Formula, Space group, Case, measured, Theory, Remark, Atomic volume [Å³/atom]
PtIrNi2Al4, Amm2, -, -, GGA-PBEsol, -, 13
KLaZr2O6, C2/m, -, -, GGA-PBEsol, -, 19
Ag12CuAu, Cmmm, +1% uniaxial strain along [100], -, SevenNet-l3i5 (machine-learned potential), -, 18
ordered Ca0.5Sr0.5Sc2O4, P-31m, -, -, HSE06 hybrid DFT, -, 16
C6H2F4, P21/c, at 8 GPa, "C6H2F4 (P21/c) at ambient pressure: volume 11.81 Å³/atom (173 K, diffraction)", PET-OMat-S+D3(BJ) (machine-learned potential), -, 9
CaHfPb2O6, F-43m, -, -, SevenNet-l3i5 (machine-learned potential), -, 15
HgInTeI, P3m1, -1.6% (0001) biaxial strain, -, HSE06+D3, -, 37
C5H4N2O3Se2, P-1, pressure: 1.5 GPa, -, r²SCAN+rVV10, -, 11
Rh3Co, Pm-3m, +1.5% strain applied along the [110] axis, -, GGA-PBEsol, -, 13
CaBeSe2, I-42d, -, -, BEEF-vdW, -, 23
Zn2Si2Bi3Sb, C2, -, -, r2SCAN meta-GGA, -, 30
Ti2TaAlIr4Co8, Fmm2, -, -, MACE-MPA-0 (machine-learned potential), -, 13
CrCu2, I4/mmm, -, -, optB88-vdW, not the ground state; doubtful, 12
Nb7Ni, R-3m, -, -, HSE06 hybrid DFT, -, 17
Rh5Ge, C2/m, -, -, SevenNet-l3i5 (machine-learned potential), -, 14
Sc2CuO4, I4/mmm, -, -, r2SCAN meta-GGA, -, 11
Na3Li3Zn2NiO6, P31m, -, -, PET-OMat-S (machine-learned potential), -, 11
BaSc2FeO6, R-3, -, -, GGA-PBEsol, -, 13
GaAl3As2P2, Pm, -3% uniaxial strain along [010], -, r2SCAN meta-GGA, -, 21
Sc2CoNiZn2, Pmma, -, -, GGA-PBEsol, -, 14
SiO2, Cc, -, volume 14.74 Å³/atom (diffraction), GGA-PBEsol, -, 15
CaMg5As4, P-3m1, +1% biaxial strain in the (0001) plane, -, PET-MAD-S 1.6 (machine-learned potential), -, 23
Mg6SnSiNF, F-43m, -, -, r2SCAN meta-GGA, -, 16
L12 Pt3Ag, Pm-3m, +1% uniaxial strain along [110], unstrained Pt3Ag (Pm-3m): volume 14.83 Å³/atom (diffraction), EAM (force field), -, 15